First-principles data

Within r2SCAN+rVV10, guanajuatite (bismuth triselenide) is found to have a formation energy per atom of -0.36 eV/atom. As measured, Bi2Se3 (R-3m) has a formation enthalpy of -0.2901 eV/atom (298 K, thermochemical measurement).
Al₃Ca (Pm3̄m) was studied in r2SCAN, where its formation energy per atom equals -0.14 eV/atom.
Within r2SCAN+rVV10, GaAl3Te6 (P1) is found to have a formation energy per atom of -0.49 eV/atom.
Ca₃Rb₂Si₄Te₄O₂₄ (R3̄) was studied in r2SCAN+rVV10, where its formation energy per atom equals -2.25 eV/atom.
AlMgF₅ (C2/c) was studied in r2SCAN, where its formation energy per atom equals -3.81 eV/atom.
Within r2SCAN, LaB3N (I4/mmm) is found to have a formation energy per atom of -0.93 eV/atom.
Within r2SCAN+U, Ni₃GeV₄O₁₆ (P2/m) is found to have a formation energy per atom of -1.87 eV/atom.
Within HSEsol, In₁₄CuSr₈PSe₁₆S₁₆ (Pm) is found to have a formation energy per atom of -1.12 eV/atom.
Within r2SCAN, B₂₅C₆N₂₅ (Imm2) is found to have a formation energy per atom of -1.19 eV/atom.
Co₂GeSe (Pmc2₁) was studied in r2SCAN+rVV10, where its formation energy per atom equals -0.10 eV/atom.
Within r2SCAN+rVV10, indium(II) telluride (R3m) is found to have a formation energy per atom of -0.44 eV/atom. Measurements on InTe (I4/mcm) find a formation enthalpy of -71.2 kJ/mol (298.15 K, direct synthesis in a calorimetric bomb).
Bi₂OS₂ (P4/nmm) was studied in rev-vdW-DF2, where its formation energy per atom equals -0.75 eV/atom.
In₄Zr₉C₆ (R3̄m) was studied in r2SCAN, where its formation energy per atom equals -0.86 eV/atom.
Al₂VTaB₈ (Pmma) was studied in r2SCAN, where its formation energy per atom equals -0.39 eV/atom.
AlGa₂TlAs₄ (I4̄) was studied in r2SCAN, where its formation energy per atom equals -0.35 eV/atom.
Within r2SCAN, Y8ZrN11 (P4mm) is found to have a formation energy per atom of -1.69 eV/atom.
Within r2SCAN+rVV10, tantalum oxide tribromide (P4₂/mnm) is found to have a formation energy per atom of -1.65 eV/atom.
SnGeO₃ (R3̄) was studied in PBEsol, where its formation energy per atom equals -1.60 eV/atom.
Y₄SbTe₄ (I4/m) was studied in PBEsol, where its formation energy per atom equals -1.33 eV/atom.
Within r2SCAN+U, Ba15EuNi16O32 (Pmm2) is found to have a formation energy per atom of -2.01 eV/atom.
Ti₅PtO₁₂ (Pnc2) was studied in r2SCAN+U, where its formation energy per atom equals -2.86 eV/atom.
Within r2SCAN, LaNiGa3 (I4mm) is found to have a formation energy per atom of -0.67 eV/atom.
Within r2SCAN, CdSrB₂O₅ (C2/c) is found to have a formation energy per atom of -2.56 eV/atom.
NaGeTaO₅ (C2/c) was studied in B3LYP, where its formation energy per atom equals -2.51 eV/atom.
Within r2SCAN, TiDy₁₀Si₉O₃₄ (Cm) is found to have a formation energy per atom of -3.48 eV/atom.
Within r2SCAN+rVV10, ordered AlSb₀.₅As₀.₅ (P4̄m2) is found to have a formation energy per atom of -0.40 eV/atom.
Within r2SCAN+rVV10, chalcopyrite copper aluminium disulphide (I4̄2d) is found to have a formation energy per atom of -0.98 eV/atom.
Al₃Au₂Ti₄ (I4/mmm) was studied in r2SCAN, where its formation energy per atom equals -0.42 eV/atom.
Within r2SCAN, CuAl2PS2 (I-4m2) is found to have a formation energy per atom of -0.88 eV/atom.
Within r2SCAN, Ru2Ge3 (P-4c2) is found to have a formation energy per atom of -0.32 eV/atom.
Within r2SCAN, Ca(BF4)2 (I41/acd) is found to have a formation energy per atom of -3.39 eV/atom.
Within r2SCAN, Zr₂InN₂ (P4/nmm) is found to have a formation energy per atom of -1.48 eV/atom.